Calculated properties

formula, symmetry, case, theory, result, measured
Li2Ba2SbBi, P-6m2, -, SG4, Debye temperature derived from elastic moduli 218.2 K, -
TaLi7O6, R3, (0001)-plane biaxial strain: +1.2%, r2SCAN+rVV10+SOC, theoretical E_g (direct) 5.128 eV, -
Mg3BN3, P4/mmm, P = 16 GPa, r²SCAN, atomic volume 10 Å3/atom, Mg3BN3 (P63/mmc) at ambient pressure: volume 12.46 Å³/atom (diffraction)
Cs3TeO4Cl, P-43m, -, HSE06, lattice parameter along the a axis 6.524 Å; density 3.742 g/cm3; average nearest-neighbor distance 2.462 Å, -
V2W2CN, I-4m2, -, r²SCAN, atomic volume 11 Å3/atom, -
NaGeP, P63mc, -, PBEsol, C13 17.99 GPa; C33 61.66 GPa; C44 17.60 GPa; Poisson's ratio (Voigt–Reuss–Hill average) 0.231; longitudinal sound speed in the polycrystalline material 4.942 km/s; v_t (polycrystal) 2.924 km/s, -
In2Na2SeTe3, C2, -, PET-OMat-S (machine-learned potential), ΔE_f -0.7 eV per atom, -
V2ZnN, R-3m, on the lattice of Ti2ZnN, PBEsol, ab-plane ρ × λ 13.60 10⁻¹⁶ Ω m²; ρλ figure of merit for c-axis transport 10.21 10⁻¹⁶ Ω m², -